DFT (PBEsol) run on K2BaW2O8 (R-3m) finished: atomic volume = 17.1 Å³/atom
DFT (r2SCAN) run on Ba₂MnO₈ReSr (R3m, no. 160) finished: atomic volume = 15.9 Å³/atom
MS-PBEl run on AlFe (Imma, no. 74) (remark: doubtful: it relaxed to a cell whose proportions differ from the given one's by over 8%) finished: atomic volume = 12.8 Å³/atom [experiment: AlFe (Pm-3m): volume = 12.32 Å³/atom (diffraction)]
r²SCAN+SOC run on AuCuSc₂Te₄ (I4̄2m, no. 121) finished: atomic volume = 31.6 Å³/atom
r²SCAN+SOC run on N₃SrTi₂ (Immm, no. 71) finished: atomic volume = 12.5 Å³/atom
DFT (r2SCAN) run on MoAlB4 (P6/mmm) finished: atomic volume = 8.6 Å³/atom
EAM (force field) run on Co₂PdPt₅ (I4/mmm, no. 139) finished: atomic volume = 13.9 Å³/atom
r²SCAN+SOC run on CsTlCuAgBr3Cl (P1) finished: atomic volume = 34.7 Å³/atom